r2SCAN0 predicts that Na2CdGe2S6 (space group Cc) has a calculated E_g of 4.49 eV.
DFT-HSE06 predicts that monoclinic K2SiO3 (space group P2_1/c, monoclinic) (remark: it relaxed far from the starting structure) has an atomic volume of 17.3 Å3/atom. Measurements on it find a volume of 16.80 Å³/atom (diffraction).
LAK gives wurtzite-stannite Cu2CdGeS4 (space group Pmn21) a calculated E_g of 0.86 eV. Experimentally, it has a band gap of 2.05 eV (orthorhombic wurtzite-like, quoted from earlier experiment).
RPA predicts that cubic Pd2ZrGa (space group Fm-3m, cubic) (at the r2SCAN geometry) has an energy of cohesion of 4.73 eV per atom.
r2SCAN0 gives La2O2Te (space group I4/mmm) (on the r2SCAN structure) a calculated smallest direct gap of 4.01 eV.
DFT-PBE predicts that filled skutterudite LaRu4P12 has a shear modulus of a randomly oriented polycrystal of 100 GPa, an E (polycrystalline average) of 249 GPa, a ν_iso of 0.246, a C11 of 291 GPa, a C12 of 99.3 GPa and a C13 of 99.3 GPa.
LAK gives B2 CsCl a shear modulus of a randomly oriented polycrystal of 12.0 GPa, an E (polycrystalline average) of 30.6 GPa, a ν_iso of 0.278, a C11 of 41.8 GPa, a C12 of 13.5 GPa and a C13 of 13.5 GPa. Measurements on it find a shear modulus of 10.03 GPa (CsCl type, 298 K, Hill average from single-crystal constants, ultrasonic pulse), a Young's modulus of 25 GPa, a Poisson's ratio of 0.266 (CsCl type, 298 K, Hill average from single-crystal constants, ultrasonic pulse), a C11 of 36.44 GPa (single crystal, 298 K) and a C12 of 8.82 GPa (CsCl type, single crystal, 298 K).
revPBE gives chalcostibite CuSbS2 an atomic volume of 22.1 Å3/atom. Experimentally, CuSbS2 (Pnma) has a volume of 20.70 Å³/atom (diffraction).
PBE+D3 predicts that Ba9SrTi10O30 (space group P4) has an ion-clamped dielectric constant of 6.05.
r2SCAN+D3 predicts that A15 V3Ir (space group Pm-3n, cubic) has an atomic volume of 13.2 Å3/atom. Experiment gives it a volume of 13.70 Å³/atom (diffraction).
vdW-DF3-opt2 gives hexagonal close-packed Lu a compression modulus of 50 GPa. As measured, it has a bulk modulus of 47.6 GPa (hcp).
PBE0 predicts that thortveitite-type Mn2P2O7 (remark: of the electrons alone, at long wavelengths) has a refractive index (RI) of 1.70 and a birefringence Δn of 0.0238. Measurements on it find a refractive index of 1.695 (at 589 nm).
r2SCANh gives skutterudite CoP3 an a of 7.667 angstrom. As measured, it has a = 7.702 Å (skutterudite, 298 K).
PBE0 gives orthorhombic Re2O7 (space group P2_12_12_1, orthorhombic) (remark: it relaxed far from the starting structure) a calculated smallest direct gap of 5.16 eV.
r2SCAN+D3 gives ZnSc2S4 thiospinel an atomic volume of 20.3 Å3/atom.
HSE06+D3 gives rhombohedral B6P (space group R-3m, rhombohedral) an atomic volume of 8.5 Å3/atom.